Formula; Symmetry; Case; Theory; Remark; Result; experiment
HfPt2S3Se3; P3m1; -; PET-MAD-S 1.6+D3(BJ) (machine-learned potential); -; "Voigt–Reuss–Hill shear modulus 31.13 GPa; modulus of elasticity (Hill average) 76.04 GPa; single-crystal elastic constant C11 149.2 GPa; single-crystal elastic constant C12 38.05 GPa; single-crystal elastic constant C13 18.91 GPa; single-crystal elastic constant C33 41.65 GPa"; -
simple cubic barium bismuthate; -; -; LDA; -; "reflectance (589 nm) 8.953 %; refractive index at a wavelength of 589 nm 1.801; k (589 nm) 0.259; refractive index at a wavelength of 193 nm 2.224; k (193 nm) 1.450"; -
cubic xenon (Xe); #225; 4 GPa; LDA; -; average electron effective mass 0.29 m_0; -
orthorhombic Pb4CdS5; #71; -; PET-OMat-S (machine-learned potential); -; volume per atom 25.8 A^3/atom; -
ZnCdTaN3; Cm; -; PBEsol; -; theoretical energy band gap 1.53 eV; -
tetragonal BaMgO2; #129; -; MS2; doubtful: it includes the strain energy of another functional's geometry; enthalpy of formation -2.76 eV/atom; -
monoclinic CoRh2Se4; #12; -; r2SCAN; -; theoretical energy band gap 0.00 eV; -
cubic Ba2GaTaO6; #225; -; WC; doubtful; harmonic mean of the directional hole effective masses 1.209 m_0; -
monoclinic In2Ga2ZnCuO8; #6; +1% [010] uniaxial strain; r2SCAN; -; "maximum local spin moment 0.680 Bohr magnetons; total energy per atom referenced to zero strain 0.309 meV atom⁻¹; uniaxial stress (tension positive) 0.981 GPa"; -
tetragonal WCr2PtP; #123; -; HSE06; -; magnetic moment per atom 0.09 μB/atom; -
cubic Hf4Se; #221; -; r²SCAN+rVV10; -; volume per atom 23.3 A^3/atom; -
orthorhombic CsYHgSe3; #63; -0.75% [010] uniaxial strain; PET-OMAD-S+D3(BJ) (machine-learned potential); -; volume per atom 28.1 A^3/atom; unstrained CsYHgSe3 (Cmcm): volume = 30.65 Å³/atom (153 K, diffraction)
monoclinic Mn16GaGe; #12; -; LDA; doubtful: it includes the strain energy of another functional's geometry; enthalpy of formation -0.02 eV/atom; -
Pd2FeCo; Imm2; on the lattice of Mn2FeCo; HSE03; -; magnetic moment per atom 1.45 μB/atom; -
monoclinic BeZn3S3Se; #8; -; evGW0@r²SCAN; -; theoretical energy band gap 4.07 eV; -
trigonal yttrium(III) selenide (Y2Se3); #164; strained +2.25% in shear between [1-100] and [0001]; HISS; -; "theoretical smallest valence-to-conduction band gap at the same k-point 2.624 eV; harmonic mean of the directional hole effective masses 0.301 m_0; median photon energy of the optical transitions 5.617 eV"; -
orthorhombic Hf2PdN; #63; -; r²SCAN+D3(BJ); doubtful: it includes the strain energy of another functional's geometry; enthalpy of formation -1.30 eV/atom; -
In2Fe2SbTe3; Imm2; -; HSE06; doubtful: it includes the strain energy of another functional's geometry; enthalpy of formation -0.11 eV/atom; -
monoclinic potassium tetrachloroaurate(III) (KAuCl4); #14; +1.6% [010] uniaxial strain; r2SCAN; -; volume per atom 28.4 A^3/atom; unstrained KAuCl4 (P21/c): volume = 27.61 Å³/atom (diffraction)
baddeleyite-type hafnia; -; -; LDA; doubtful; harmonic mean of the directional hole effective masses 2.422 m_0; -
rhombohedral RuPt2AgRh4; #166; -; r2SCAN; -; "ρ 13.98 g cm⁻³; nearest-neighbor distance averaged over all atoms 2.650 Å; unit cell dimension a 4.386 Å; c lattice constant 21.61 Å; mean distance d_avg of the 8 nearest atoms from the Rh site 2.693 Å"; -
tetragonal Pd2AuMg; #131; +1% [110] uniaxial strain; EAM (force field); -; volume per atom 17.0 A^3/atom; -
rhombohedral NaLiGeTeO6; #146; lattice parameters set to NaLiTiTeO6 values; WC; -; harmonic mean of the directional hole effective masses 4.635 m_0; -
rhombohedral Ba2PtCu; #160; -; HSE06; -; "density of states within about 0.2 eV of the Fermi energy 0.729 states/eV per atom; average electron speed at the Fermi level 3.955 10⁵ m/s"; -
tetragonal Y2Sn; #129; -; PBEsol; -; theoretical energy band gap 0.00 eV; -
rhombohedral DyInSe2; #166; -; HSE06; doubtful: the run may have ended in a false, metastable or unconverged electronic or spin state; magnetic moment per atom 1.21 μB/atom; -
tetragonal Fe6Cu3PdNi2; #123; -2.25% isotropic strain within the (001) plane; PBEsol; -; "unit cell dimension a 2.471 Å; c lattice constant 22.14 Å; ρ 9.205 g cm⁻³; nearest-neighbor distance averaged over all atoms 2.471 Å; shortest bond length from Ni to its first coordination sphere 2.471 Å; maximum first-shell Ni–neighbour separation r_max 2.479 Å"; -
hexagonal tungsten diselenide (WSe2); #187; 1 GPa; GFN1-xTB (tight binding); -; volume per atom 19.1 A^3/atom; WSe2 (P63/mmc) at ambient pressure: volume = 20.15 Å³/atom (diffraction)
monoclinic Pb3MoO6; #12; -; r2SCAN; -; enthalpy of formation -1.62 eV/atom; -
rhombohedral Mg3Al2O6; #160; -; optPBE-vdW; doubtful: it includes the strain energy of another functional's geometry; enthalpy of formation -3.01 eV/atom; -
triclinic C18H12N4; #2; 1 GPa; MVS; -; theoretical smallest valence-to-conduction band gap at the same k-point 1.756 eV; -
FeCu7; I4/mmm; -; LDA; -; magnetic moment per atom 0.35 μB/atom; -